Calculated properties

Ru₂VGa [P4/mmm, No. 123]
functional: DFT-r2SCAN
mean atomic volume: 13.4 Å³/atom

ScPtSi [P6̄m2, No. 187]
functional: DFT-r2SCAN
mean atomic volume: 16.6 Å³/atom

Ca₅LaTe₆ [C2/m, No. 12]
functional: r²SCAN+rVV10
mean atomic volume: 32.1 Å³/atom

Cs₂Sn₂Se₃ [P1̄, No. 2]
functional: r²SCAN+rVV10
mean atomic volume: 38.1 Å³/atom

CaLa₂Ga [Cmcm, No. 63]
functional: DFT-r2SCAN
mean atomic volume: 34.0 Å³/atom

Tl₃GdS₃ [P2₁/m, No. 11]
functional: r²SCAN+rVV10
mean atomic volume: 28.8 Å³/atom

Sc₃Pd₄In₂ [P3̄m1, No. 164]
functional: DFT-r2SCAN
mean atomic volume: 18.0 Å³/atom

Cs₂KIn₃F₁₂ [R3̄m, No. 166]
functional: DFT-r2SCAN
mean atomic volume: 19.3 Å³/atom

CrPd12Pt3 [P4/mmm]
functional: DFT-r2SCAN
mean atomic volume: 14.9 Å³/atom

Pb₆O₄(BO₃)(NO₃) [Pmmn, No. 59]
functional: r²SCAN+rVV10
mean atomic volume: 16.8 Å³/atom
observed: volume 17.03 Å³/atom (293 K, diffraction)

Ag6ZnAl [P4/mmm]
functional: DFT-r2SCAN
mean atomic volume: 16.6 Å³/atom

PdSn(BO₃)₂ [P1̄, No. 2]
functional: DFT-r2SCAN
mean atomic volume: 10.5 Å³/atom

CuMnBr₅ [C2/c, No. 15]
functional: r²SCAN+U+rVV10
mean atomic volume: 26.9 Å³/atom

Sm₆Co₂Ga [Immm, No. 71]
functional: DFT-r2SCAN
mean atomic volume: 25.8 Å³/atom

CuRhSe₄ [C2/m, No. 12]
functional: DFT-r2SCAN
mean atomic volume: 19.7 Å³/atom

KBiTe₂O₈ [C2/c, No. 15]
functional: DFT-r2SCAN
mean atomic volume: 14.0 Å³/atom

AuGeF6 [P-1]
functional: r²SCAN+rVV10
mean atomic volume: 12.8 Å³/atom

Cu₂Au₃In [Cmmm, No. 65]
functional: DFT-r2SCAN
mean atomic volume: 16.2 Å³/atom

Cu₃Al [Immm, No. 71]
functional: DFT-r2SCAN
mean atomic volume: 12.1 Å³/atom

Au₃Al [C2/m, No. 12]
functional: DFT-r2SCAN
mean atomic volume: 16.9 Å³/atom

BaSr2Te3 [Immm]
functional: r²SCAN+rVV10
mean atomic volume: 39.1 Å³/atom

Mn₂C [Pbcn, No. 60]
functional: DFT-r2SCAN
mean atomic volume: 10.5 Å³/atom

Mn₃Co₃Si₂ [R3m, No. 160]
functional: DFT-r2SCAN
mean atomic volume: 11.2 Å³/atom

CaLuCuSeS₂ [Cmcm, No. 63]
functional: DFT-r2SCAN
mean atomic volume: 21.2 Å³/atom